{"compound": "SnSi5", "space_group": "Imm2, #44", "system": "(010) surface, 11.9 Å slab, dangling bonds saturated with H", "method": "HSE06@PBE", "calculated smallest valence-to-conduction band gap at the same k-point [eV]": 1.234}
{"compound": "InS", "space_group": "P63/mmc, #194", "system": "isolated sheet, layer count 4", "method": "PBE0@PBE", "calculated smallest valence-to-conduction band gap at the same k-point [eV]": 2.425, "observed": "bulk InS (β, orthorhombic): smallest direct gap 2.58 eV"}
{"compound": "tetragonal CuI", "system": "isolated sheet, layer count 3", "method": "PBEsol+D3(BJ)", "calculated smallest valence-to-conduction band gap at the same k-point [eV]": 1.652, "observed": "bulk CuI (sphalerite, F-43m): band gap 3.06 eV (298 K)"}
{"compound": "rock-salt LiCl", "space_group": "Fm-3m, #225", "system": "(001) surface, 15.4 Å thick film", "method": "HSE06", "calculated smallest valence-to-conduction band gap at the same k-point [eV]": 7.100, "observed": "bulk LiCl (rock-salt, Fm-3m): band gap 9.5 eV (approximate)"}
{"compound": "BiNbLi2O6", "space_group": "R-3, #148", "method": "PBEsol", "calculated smallest valence-to-conduction band gap at the same k-point [eV]": 1.742}
{"compound": "Al4GaP3As2", "space_group": "Imm2, #44", "method": "PBE0@PBE", "calculated smallest valence-to-conduction band gap at the same k-point [eV]": 2.779}
{"compound": "HfSSe", "space_group": "C2/m, #12", "system": "isolated sheet, layer count 5", "method": "HSE06@PBE", "calculated smallest valence-to-conduction band gap at the same k-point [eV]": 1.465}
{"compound": "zinc-blende CdO", "system": "(110) surface, 5.5 Å thick film", "method": "RPBE+D3", "calculated smallest valence-to-conduction band gap at the same k-point [eV]": 0.875, "observed": "bulk CdO (Fm-3m): smallest direct gap 2.3 eV (approximate)"}
{"compound": "GaAl2P2As", "space_group": "P3m1, #156", "method": "SCAN", "calculated smallest valence-to-conduction band gap at the same k-point [eV]": 2.020}
{"compound": "Hg3Cd2ZnS3Te3", "space_group": "Cm, #8", "system": "(010) surface, 6.5 Å thick film", "method": "r2SCAN", "calculated smallest valence-to-conduction band gap at the same k-point [eV]": 1.274}
{"compound": "SiO2", "system": "thin film exposing the (010) face, thickness of about 9 Å, with substitution of the outermost O by Se", "method": "SCAN", "calculated smallest valence-to-conduction band gap at the same k-point [eV]": 1.026}
{"compound": "1T-SnSe2", "space_group": "P-3m1, #164", "system": "isolated sheet, layer count 2", "method": "PBE+D3", "calculated smallest valence-to-conduction band gap at the same k-point [eV]": 0.935, "observed": "bulk SnSe2 (P-3m1): smallest direct gap 1.62 eV (optical measurement)"}
{"compound": "MgSiN2", "space_group": "P3m1, #156", "method": "PBE0@PBE", "calculated smallest valence-to-conduction band gap at the same k-point [eV]": 3.558, "observed": "MgSiN2 (Pna21): smallest direct gap 6.35 eV (film, optical transmittance)"}
{"compound": "Cu3In2AlO6", "space_group": "C2/m", "method": "PBEsol", "calculated smallest valence-to-conduction band gap at the same k-point [eV]": 1.279}
{"compound": "BiSbSeTe2", "space_group": "P2/m, #10", "system": "isolated sheet, 1 monolayer", "method": "r2SCAN", "calculated smallest valence-to-conduction band gap at the same k-point [eV]": 1.178}
{"compound": "monoclinic HfO2", "method": "GLLB-SC", "calculated smallest valence-to-conduction band gap at the same k-point [eV]": 7.100, "observed": "smallest direct gap 5.61 eV (monoclinic, powder, 300 K, diffuse reflectance)"}